{"formula": "Cr2Hf2C3", "sg": "C2/m", "case": "(001) surface, 4.8 Å film", "xc": "PET-OMat-S (machine-learned potential)", "surface energy [J/m2]": 2.2}
{"formula": "trigonal EuAl2Ge2", "sg": "P-3m1", "case": "neutral antisite Al on the Ge sublattice, 30-atom cell, from the pure elements", "xc": "HSE06", "remark": "doubtful: it includes the strain energy of another functional's geometry", "formation energy [eV]": 1.7}
{"formula": "tetragonal TaWCr2", "sg": "P4/mmm", "case": "neutral N at an interstitial site, 32-atom cell", "xc": "vdW-DF3-opt2", "density of states within about 0.4 eV of the Fermi level [states/eV per atom]": 0.654}
{"formula": "trigonal As", "sg": "P-3m1", "case": "neutral N at an interstitial site, 36-atom cell", "xc": "rVV10", "density of states within about 0.4 eV of the Fermi level [states/eV per atom]": 0.124}
{"formula": "monoclinic Ba4In4AsP3", "sg": "Pm", "xc": "rMS-RPBEl", "remark": "doubtful: it includes the strain energy of another functional's geometry", "energy of mixing from BaInP and BaInAs in the Pnma structure [meV/atom]": 1.331}
{"formula": "scheelite-type CsTcO4 (001)", "case": "13.9 Å film", "xc": "rSCAN", "electron affinity [eV]": 3.7}
{"formula": "Cd6SSe2Te3", "sg": "P-4m2", "case": "neutral Cd-on-Te antisite (site 1 of 2), 24-atom cell", "xc": "AM05", "remark": "doubtful: the k-points may have missed a band edge, or a crossing of bands", "calculated gap between filled and empty levels [eV]": 0.043}
{"formula": "rhombohedral Ga2Al3 (10-11)", "sg": "R-3m", "case": "10.0 Å film", "xc": "r²SCAN+SOC", "remark": "doubtful: it includes the strain energy of another functional's geometry", "surface energy [J/m2]": 0.7}
{"formula": "hexagonal NpBr3 (0001)", "sg": "P63/m", "case": "4.4 Å film", "xc": "PET-OMat-S (machine-learned potential)", "surface energy [J/m2]": 0.0}
{"formula": "CsAlBiH", "sg": "P3m1", "xc": "r2SCAN", "lattice constant a [Å]": 4.575, "lattice constant c [Å]": 6.718, "density [g/cm³]": 5.043, "mean distance to the nearest neighbour [Å]": 2.243, "mean distance from Al to its nearest neighbour [Å]": 1.645}
{"formula": "trigonal TiCo2P2", "sg": "P-3m1", "xc": "LDA", "density of states within about 0.4 eV of the Fermi level [states/eV per atom]": 0.751}
{"formula": "BaPdMnGa", "sg": "Cm", "xc": "PBEsol", "net magnetic moment [μB/atom]": 0.8}
{"formula": "LaPdAuGe2", "sg": "P4/nmm", "case": "(100) surface, 8.8 Å film", "xc": "BLYP", "density of states within about 0.2 eV of the Fermi level [states/eV per atom]": 0.674}
{"formula": "Bi2InO4F", "sg": "C2/m", "case": "(010) surface, 3.4 Å film", "xc": "PBEsol", "ionization energy [eV]": 6.4}
{"formula": "orthorhombic Na4TlI5 (001)", "sg": "Immm", "case": "11.5 Å film", "xc": "HSE06", "ionization energy [eV]": 5.6}
{"formula": "Ti2Co2Pd", "sg": "P4/mbm", "case": "(100) surface, 10.1 Å film", "xc": "r2SCAN", "surface energy [J/m2]": 2.3}
{"formula": "ZrPd2In", "case": "(110) film, about 7 Å thick", "xc": "PBEsol", "work function [eV]": 4.3}
{"formula": "tetragonal ScSbSe (110)", "sg": "P4/nmm", "case": "5.4 Å film", "xc": "r2SCAN", "calculated band gap [eV]": 0.0}
{"formula": "orthorhombic AlCoNiAg", "sg": "Pmmm", "xc": "HSE03", "remark": "doubtful: it relaxed to a cell whose proportions differ from the given one's by over 8%", "density of states within about 0.4 eV of the Fermi level [states/eV per atom]": 0.340, "spin polarisation near the Fermi level [%]": -5.96, "largest spin moment on one atom [μB]": 1.962}
{"formula": "Au4AgSn", "case": "slab model of the (010) surface, about 13 Å thick (on the ordered crystal's own axes), with In for the outermost Au", "xc": "PBEsol", "work function [eV]": 3.9}
{"formula": "tetragonal CsRbCa2Bi2", "sg": "P4mm", "xc": "DD-RSH-CAM+SOC", "calculated band gap [eV]": 1.4}
{"formula": "tetragonal In4GaAs5", "sg": "I-4m2", "xc": "HSE03", "calculated widest gap near the Fermi level [eV]": 0.302, "calculated gap between filled and empty levels [eV]": 0.302, "experiment": "In0.8Ga0.2As (alloy, zinc blende, F-43m): band gap = 0.52 eV (film, 300 K, photoluminescence)"}
{"formula": "tetragonal VW2B2", "sg": "P4/mbm", "case": "neutral vacancy on the W sublattice, 30-atom cell, from the pure elements", "xc": "r²SCAN+SOC", "formation energy [eV]": 3.0}
{"formula": "trigonal RaCd2Sb2", "sg": "P-3m1", "xc": "HISS+SOC", "calculated band gap [eV]": 0.5}